rocksalt YSe was studied in r2SCAN+rVV10, where its atomic volume equals 24 Å³ per atom. As measured, it has a volume of 23.76 Å³/atom (diffraction). Tm2Ra3O6 in I4/mmm was studied in r2SCAN meta-GGA, where its density ρ equals 8.77 g cm⁻³ and its energy above the lowest-energy combination of other phases equals 21 meV per atom. A dilute solid solution of calcium in Nb2C in P-3m1 was studied in r2SCAN meta-GGA, where its solution enthalpy ΔH_sol of calcium equals 2.81 eV, its dissolution energy of calcium at saturation equals 2.81 eV and its volume change per Ca solute atom equals 6.2 Å³. The (1 0 0) facet of Bi2Pd3Sr in C2/m was studied in r2SCAN meta-GGA, where its workfunction equals 4.1 eV. SnTi5 in Cmcm was studied in r2SCAN meta-GGA, where its formation energy per atom equals -0.2 eV atom⁻¹. Within r2SCAN meta-GGA, Pd3CuZn4 in P4/mmm is found to have an atomic volume of 14 Å³ per atom. Within r2SCAN meta-GGA, C54 TiGe2 in Fddd is found to have a formation energy per atom of -0.4 eV atom⁻¹. The (111) surface of Sc5ZrN6 in C2/m was studied in BEEF-vdW, on RPBE's structures, where its E_ads of CO (BEEF-vdW) equals -1.36 eV. Al2Hf4CN in P-3m1 was studied in r2SCAN meta-GGA, where its magnetization M equals 0.0 μB per atom. The (0 0 1) facet of In2IrBa in Cmcm was studied in r2SCAN meta-GGA, where its workfunction equals 3.6 eV. Within r2SCAN meta-GGA, the (1 1 1) facet of ThBiTe in P4/nmm is found to have a workfunction of 3.4 eV. Within r2SCAN meta-GGA, Pt6Fe5Ge in Immm is found to have a G-modulus of 81 GPa and a modulus of elasticity of 215 GPa. Al4LaSr in R-3m was studied in r2SCAN meta-GGA, where its density ρ equals 4.06 g cm⁻³, its energy above the lowest-energy combination of other phases equals 6 meV per atom, its cohesive energy (E_coh) equals 3.77 eV atom⁻¹ and its total density of states (TDOS) at EF equals 0.46 per eV per atom. LaP3O9 in C222_1 was studied in r2SCAN+rVV10, where its atomic volume equals 14 Å³ per atom. Experiment gives it a volume of 13.90 Å³/atom (diffraction). WTiB2 in Amm2 was studied in r2SCAN meta-GGA, where its theoretical bandgap equals 0.0 eV. The (11-21) surface of CrCoAs in P-62m was studied in RPBE (remark: on the CoAs side of (11−21), O next to Cr, H to Co and Cr), where its RPBE energy barrier for H2O dissociation from the molecularly adsorbed state equals 0.47 eV and its RPBE transition-state energy for H2O dissociation equals -0.017 eV. The (0001) facet of VS2 in P6_3/mmc was studied in r2SCAN+rVV10, where its surface energy per unit area equals 0.2 J/m2. GaAlO2 in R-3m was studied in r2SCAN+rVV10, where its atomic volume equals 10 Å³ per atom. AgCd2GaSe4 in Cm was studied in r2SCAN+rVV10, where its theoretical minimum vertical gap between the valence and conduction bands equals 0.12 eV. When AgCd2GaSe4 (Pmn21) is measured, the band gap is 1.7 eV (293 K, optical absorption edge). ZnSrO2 in Pnma was studied in r2SCAN meta-GGA, where its density ρ equals 5.58 g cm⁻³, its energy above the lowest-energy combination of other phases equals -13 meV per atom and its cohesive energy (E_coh) equals 4.54 eV atom⁻¹. NH4GaF4 in I4/mcm was studied in DD-r2SCANH with spin-orbit coupling, where its difference between the lowest direct and fundamental band gaps (E_dir − Eg) in DD-r2SCANH equals 0.00 eV. RhNi3Y2 in R-3m was studied in r2SCAN meta-GGA, where its magnetization M equals 0.0 μB per atom. Within r2SCAN meta-GGA, the (01-18) facet of CuTb4S3 in R-3m is found to have a surface energy per unit area of 0.8 J/m2. CoCu3Si8P12 in P1 was studied in r2SCAN meta-GGA, where its G-modulus equals 61 GPa and its modulus of elasticity equals 154 GPa.